Simulation summary

According to r²SCAN, CuAgC (P-3m1) has a calculated density of 8.01 g/cm3, an energy relative to the most stable decomposition products of 688 meV per atom, an E_coh per atom of 4.11 eV/atom and a total density of states (TDOS) at EF of 0.44 per eV per atom.

According to r2SCAN+rVV10, SnMoSe5 (P1) has an average volume per atom of 25 Å^3/atom.

According to r²SCAN, Mg2CoCu3 (P-43m) has an average volume per atom of 14 Å^3/atom.

At the r2SCAN+U level, CuNiCoFeO4 (Pm) shows an E_f of -1.2 eV/atom.

At the r²SCAN level, the (12-1) surface of CuAl3Te5 (P1) (remark: may be polar) shows a surface energy of 0.4 J m⁻².

According to r2SCAN+rVV10, BeGeW2Te6 (P1) has a calculated density of 7.57 g/cm3, an energy relative to the most stable decomposition products of 44 meV per atom, an E_coh per atom of 4.11 eV/atom and a total density of states (TDOS) at EF of 0.17 per eV per atom.

According to r2SCAN+U, La4Cr4O11 (Pm) has a largest atomic magnetic moment of 2.62 μB, a magnetisation μ0M of 0.00 T and an energy of the lowest non-ferromagnetic order relative to the ferromagnetic state of -146 meV per magnetic atom.

At the HSE06 level, KMgSb (P4/nmm) shows a calculated minimum direct energy gap of 1.90 eV.

According to r²SCAN, ZrTiO4 (Cmcm) has an elastic shear modulus of 36 GPa and a tensile modulus of 92 GPa. When ZrTiO4 (alloy, Pbcn) is measured, the Young's modulus is 161 GPa (impulse excitation on ceramics of several porosities).

According to r²SCAN, YInW2N6 (I-4m2) has an E_f of -0.7 eV/atom.

According to r²SCAN, TiGa2Sn2 (Pmmn) has an E_f of -0.2 eV/atom.

According to r²SCAN, TiNi5Ge (I4mm) has an average volume per atom of 11 Å^3/atom.

According to HSEsol, sp-BeP2N4 has a magnetic moment of 0.0 μB per atom.

At the r²SCAN level, Ge2MoS7 (P2) shows a magnetic moment of 0.0 μB per atom.

According to PET-MAD, in a cluster expansion on structures that the potential relaxed and DFT didn't, HgIn2SnAs4 (I-42m) (pair: Hg In) has an order–disorder temperature TOD from a cluster expansion (CE) of ML-potential energies of 390 K, a complete disordering temperature (MLIP-based cluster expansion) of 1070 K, an antisite fraction at 1000 K from an MLIP-based cluster expansion of 59.5 % and an energy of ordering from the cluster expansion of a machine-learned force field of 11 meV per atom.

At the r²SCAN level, KCo2Ge2 (I4/mmm) shows a calculated density of 5.18 g/cm3, an energy relative to the most stable decomposition products of 166 meV per atom, an E_coh per atom of 3.60 eV/atom and a total density of states (TDOS) at EF of 0.61 per eV per atom.

At the r2SCAN+rVV10 level, Ga3S7 (P-1) shows a calculated density of 3.21 g/cm3, an energy relative to the most stable decomposition products of 26 meV per atom and an E_coh per atom of 3.65 eV/atom.

According to r²SCAN, V9Os3Ir2B22 (P-6m2) (spin-paired calculation) has a calculated density of 8.81 g/cm3, an E_coh per atom of 6.63 eV/atom and a total density of states (TDOS) at EF of 0.38 per eV per atom.

At the GGA-PBEsol level, NaSrNb3Te3O18 (P-3m1) shows an E_f of -1.9 eV/atom.

At the r²SCAN level, BaCu3NbO5 (P-1) shows an average volume per atom of 14 Å^3/atom.

According to r2SCAN+rVV10, Mg2(SO4)S (I-42d) has an average volume per atom of 16 Å^3/atom.

At the r2SCAN+rVV10 level, Ag3PtSbTe4 (P2_1) (spin-paired calculation) shows a calculated bandgap energy of 0.0 eV.

At the r2SCAN+U level, Fe11V8O30 (P-1) shows a magnetisation μ0M of 0.60 T and an energy of the lowest non-ferromagnetic order relative to the ferromagnetic state of -65 meV per magnetic atom.

According to r2SCAN+U, BaU2O6 (P4/mmm) has an elastic shear modulus of 55 GPa and a tensile modulus of 147 GPa.